Calculated properties

r2SCANh gives SrTiO3 (R3m) (+2.25% biaxial strain in the (11-20) plane, other dimensions held) (remark: doubtful: the cells may differ in a second way, such as a distortion that only some of them made, so their differences needn't come from the stated change) a calculated electronic band gap of 3.51 eV. As measured, SrTiO3 (perovskite) has a band gap of 3.2 eV (n-type anode, band-gap light photon energy).

GGA-PBE predicts that ordered In0.25Ga0.75N (Pm, monoclinic) has a calculated electronic band gap of 0.82 eV. When In0.25Ga0.75N (alloy, wurtzite, P63mc) is measured, the band gap is 2.71 eV (film, spectroscopic ellipsometry).

LDA predicts that Ag3Cu3Pb2 (Pmm2, orthorhombic) has a calculated electronic band gap of 0.00 eV.

GW (G0W0@PBE) predicts that tetragonal lead titanate (P4mm, tetragonal) has a calculated electronic band gap of 3.24 eV.